Simulation summary

r²SCAN gives Hf2TiVO8 in C2/m a net spin moment of 0.1 Bohr magnetons per atom. LDA predicts that LaMnSiN in P4/nmm (-3.6% uniaxial strain along [001]) has a net spin moment of 0.3 Bohr magnetons per atom. HSE06 predicts that Ba2IrLaO6 in C2/m (+1% isotropic strain within the (001) plane) has a net spin moment of 0.2 Bohr magnetons per atom. rev-vdW-DF2 predicts that Pt2S2Se4V in P3m1 (AFM, alternating (0001) planes) has a net spin moment of 0.0 Bohr magnetons per atom. HSE06 predicts that RuNi2Pt2Pd in I-4m2 (remark: doubtful: the cells may be in different spin or electronic states, so their differences needn't come from the stated change) has a net spin moment of 0.6 Bohr magnetons per atom. PBEsol gives Ag2F8RhSr in I-4m2 (pressure: 4 GPa) a net spin moment of 0.1 Bohr magnetons per atom. HISS gives Mo2S5Ta2Te3 in P3m1 (remark: doubtful) a net spin moment of 0.1 Bohr magnetons per atom. PBEsol gives In2MnO6Sn in R3 (+1.5% isotropic strain within the (10-10) plane) a net spin moment of 0.5 Bohr magnetons per atom. WC gives Fe2Pt5Zn in I4/mmm (ferromagnetic) a net spin moment of 0.8 Bohr magnetons per atom. LAK gives Pt3RuSi4V2 in P-4m2 (pressure: 15 GPa) a net spin moment of 0.3 Bohr magnetons per atom. PBEsol+SOC gives ilmenite NiTiO3 in R-3 (at 8 GPa) a net spin moment of 0.4 Bohr magnetons per atom. In experiments on NiTiO3 (R-3) at ambient pressure, the saturation moment per atom is 0.446 μB (in a saturating field, 1.5 K, pulsed-field magnetisation). LDA gives AlB4Mn2Mo in Pmmm a net spin moment of 0.2 Bohr magnetons per atom.